DFT results

## HfWO5 (Amm2), at the lattice parameters of TiWO5
r²SCAN results
theoretical direct gap E_g,dir: 0.426 eV

## ordered W0.5Mo0.5Al5 (P312), uniaxial [1-100] strain of -1%
PET-MAD-S 1.6 (machine-learned potential) results
ΔE vs. the undeformed cell: 0.976 meV atom⁻¹
uniaxial stress (tension positive): -2.159 GPa

## Zn4SSe2Te (Pmm2), +2% uniaxial strain along [100]
PBE results
average electron effective mass: 0.11 m₀

## wurtzite lithium fluoride (P63mc), +1% biaxial strain parallel to (11-20)
PBEsol results
atomic volume: 10.1 Å³ per atom
experiment: unstrained LiF (Fm-3m): volume = 8.17 Å³/atom (diffraction)